Simulation summary

Calculations on MgNiGe2O6 (C2/c) (u: 7.0, double counting: following, bands: r2scan, kelvin: 600) with r²SCAN+DMFT at 600 K with U = 7 eV yield a magnetic ions' share of the states at the poorer edge of the gap by DMFT, taken as 0 if there is no gap or a wide band sets it of 0.00 %. With derived from the RPA on the volume (on r²SCAN's orbitals), we obtain for fluorite ThO2 a mass of Th per volume by the RPA of 8.76 g/cm³. With derived from the RPA on the spins' coupling (on r²SCAN+U's orbitals), we obtain for FeOCl (Pmmn) a lead of the best antiparallel order over parallel spins by the RPA of 108 meV per magnetic atom. With r2SCAN, we obtain for the (103) surface of ScCo2Si2 (I4/mmm) (no spin) a surface energy of 2.06 J/m². With PBEsol+DMFT at 600 K, we obtain for Li4ZrNbTe2O12 (P1) a magnetic ions' share of the states at the poorer edge of the gap by DMFT, taken as 0 if there is no gap or a wide band sets it of 0.00 %. Calculations on the SrPd2Bi2 (100) surface (P2_1/m) with r2SCAN yield a work function of 3.91 eV. Calculations on CaNbO4 (P-1) with HSE06 yield a computed least direct gap of 4.77 eV. With r2SCAN, we obtain for Ni2PtGa (P4/mmm) a density of 12.70 g/cm³, an energy above competing phases of -16 meV/atom, a cohesive energy of 4.85 eV/atom and a states at Fermi level of 0.46 per eV per atom. With r2SCAN, we obtain for Mn5SiB2 (I4/mcm) a net magnetic moment of 1.21 μB per atom. In experiments on Mn5SiB2 (I4/mcm), the saturation moment per atom is 0.7662 μB (polycrystal, 5 K, SQUID magnetometry). Calculations on Cu2FeO2(BO3) (P2_1/c) with r²SCAN+U yield a density of 5.15 g/cm³ and an energy above competing phases of 19 meV/atom. Calculations on the MnGaGe (001) surface (P4/nmm) with r2SCAN yield a work function of 4.78 eV. With PBEsol, we obtain for B2 FeCo (Pm-3m) a density of 8.67 g/cm³, an energy above competing phases of 0 meV/atom and a states at Fermi level of 0.77 per eV per atom. As measured, it has a density of 8.2 g/cm³ (wairauite).